DFT results

Q: What does r2SCAN+rVV10 give for 3R-ZrCl2?
A: The magnetic moment is 0.00 μB/atom.

Task: estimate the an optimally tuned hybrid (PBE-based) result for CdF2 (#136).
Answer: SR exact-exchange weight from optimal tuning 40.6 % and spread of the Wannier function used for tuning 0.60 Å²

Q: What does r²SCAN give for NaRuO3 (Pnma)?
A: The degree of elongation of the equilibrium particle shape is 1.01, the degree of flatness of the equilibrium particle shape is 1.1, the Wulff area fraction of the main facet family is 26 %, the average surface energy of the equilibrium crystal shape is 1.07 J m-2, the energy of formation of a 5 nm nanocrystal is -1.289 eV per atom and the sphericity (Wulff construction) is 0.94.

Task: estimate the r²SCAN result for CsCl-type MgRh.
Answer: density 7.16 g/cm^3, E_coh 4.04 eV per atom and density of states at the Fermi level 0.449 per eV per atom

Task: estimate the r²SCAN result for Ni6PdSi (#123).
Answer: rigidity modulus 79 GPa and Young modulus 210 GPa

Task: estimate the r2SCAN+rVV10 result for CuNbSe2 (#58).
Answer: density 7.04 g/cm^3, E_hull (compound itself excluded from the hull) 46 meV per atom and E_coh 4.78 eV per atom

Task: estimate the r2SCAN+rVV10 result for BaO (P63/mmc).
Answer: calculated band-gap energy 2.39 eV
As measured, BaO (rocksalt, Fm-3m) has a band gap of 4.0 eV.

Task: estimate the GGA-PBEsol result for ThRuInH2 (#194).
Answer: magnetic moment 0.00 μB/atom

Task: estimate the r²SCAN result for CsIr4Si4 (#65).
Answer: average volume per atom 27.3 Å³ per atom

Task: estimate the r²SCAN result for TiNb2C2 (C2/c).
Answer: surface energy for the energetically favored orientation and termination 2.01 J m-2 and work function of the most stable termination of the lowest-energy surface 3.84 eV

Task: estimate the r²SCAN result for Be4ThN4 (#141).
Answer: calculated band-gap energy 2.12 eV

Task: estimate the RPBE result for Ni4B3 (#14) (remark: +1.65 eV on another face).
Answer: DFT (RPBE) adsorption energy for C* 2.41 eV

Task: estimate the r²SCAN result for the (041) surface of GdNi4Al (Cmmm).
Answer: surface energy per unit area 1.94 J m-2

Task: estimate the r²SCAN result for Ag2ScS2Cl (#164).
Answer: average volume per atom 22.3 Å³ per atom

Q: What does r2SCAN+rVV10 give for the (101) ordered In0.2Ga0.8As surface (#4)?
A: The surface energy per unit area is 0.74 J m-2.

Q: What does r²SCAN give for Y2CuScO6 (#2)?
A: The rigidity modulus is 78 GPa and the Young modulus is 202 GPa.

Task: estimate the G0W0 with spin-orbit coupling result for HfGeO4 (#141).
Answer: calculated band-gap energy 6.96 eV

Q: What does r²SCAN give for the (211) ScB2 surface (#141)?
A: The work function φ is 3.62 eV.
Experiment gives ScB2 (P6/mmm) a work function of 2.9 eV (298 K).

Task: estimate the HSE06, as a correction to r2SCAN+rVV10 result for the (100) surface of NaLiCr2O7 (Cmcm) (remark: the crystal distorts in a learned potential).
Answer: ionization energy (HSE06) 9.62 eV and electron affinity χ of the lowest-energy surface calculated with HSE06 5.76 eV

Task: estimate the r2SCAN+U result for Lu2Ge2O7 (#12).
Answer: E_f -2.90 eV per atom

Task: estimate the r2SCAN+rVV10 result for Ba2O(N3)F (#15).
Answer: magnetic moment 0.00 μB/atom

Task: estimate the r2SCANh result for orthorhombic ZnSiN2 (Pna21).
Answer: average volume per atom 10.2 Å³ per atom

Q: What does rev-vdW-DF2 give for CuGaSe2 (P2/m)?
A: The E_f is -0.36 eV per atom.
As measured, CuGaSe2 (I-42d) has a formation enthalpy of -0.8203 eV/atom.

Task: estimate the r2SCAN+rVV10 result for As4S3 (R3m).
Answer: average volume per atom 25.9 Å³ per atom
When As4S3 (Pnma) is measured, the volume is 26.28 Å³/atom (diffraction).

Task: estimate the r2SCAN+rVV10 result for BaAc2GeSe2 (#51).
Answer: density 6.64 g/cm^3, E_hull (compound itself excluded from the hull) 18 meV per atom, E_coh 5.10 eV per atom and density of states at the Fermi level 0.07 per eV per atom

Task: estimate the r²SCAN result for Ca2YTh3Sb6 (#15).
Answer: E_f -1.24 eV per atom

Task: estimate the DD-r2SCANH with spin-orbit coupling result for Pb2RhTaO6 (#225).
Answer: smallest vertical gap relative to the band gap Eg, both from DD-r2SCANH 0.00 eV

Task: estimate the GGA-PBEsol result for Zr5TiGeN2Te (#59).
Answer: bulk elastic modulus 160 GPa

Task: estimate the r2SCAN+U result for YFe2O5 (Pmmn).
Answer: E_f(V_O) at the surface 0.30 eV

Q: What does r2SCAN+U give for CsVO2 (#19)?
A: The E_f is -2.13 eV per atom.

Task: estimate the HSE result for KYPd6Se8 (Pm-3).
Answer: calculated minimum direct band gap 0.69 eV and calculated band-gap energy (incl. SOC) 0.61 eV

Task: estimate the r²SCAN result for TiSi2N4 (#11).
Answer: density 3.30 g/cm^3, E_hull (compound itself excluded from the hull) 123 meV per atom and E_coh 6.04 eV per atom